DFT (r2SCAN) predicts that the (111) surface of CuAu3 (Pm-3m) (9.2 Å film) (remark: doubtful) has a density of states within about 0.2 eV of the Fermi level of 0.288 states/eV per atom.
WC gives a CuAuSb(010) slab (Pmm2) (14.7 Å film) a work function of 4.6 eV.
PBE0@PBE gives an isolated sheet of CdCl2 (R-3m) (5 layers) an electron affinity of 3.7 eV.
DFT-LDA predicts that a neutral phosphorus vacancy in ordered NiP0.5As0.5 (P3m1) (36-atom cell) has a density of states within about 0.4 eV of the Fermi level of 0.489 states/eV per atom.
PET-MAD-S 1.6 (machine-learned potential) gives Ti3MoN2 (Imm2) a bulk modulus of 206 GPa.
hybrid DFT (HSE06) predicts that ZnGeN2 (R-3m) has a calculated widest gap near the Fermi level of 2.054 eV and a calculated gap between filled and empty levels of 2.054 eV. Experimentally, ZnGeN2 (Pna21) has a band gap of 3.2 eV (powder, diffuse reflectance at room temperature).
optB88-vdW gives niobium on the tantalum site in a sheet of IrTaTe4 (25% Nb) an ionization energy of 4.6 eV.
MACE-MPA-0 (machine-learned potential) gives ordered Mg0.5Zn0.5O (Pmc2_1) an energy of formation of -2.2 eV/atom.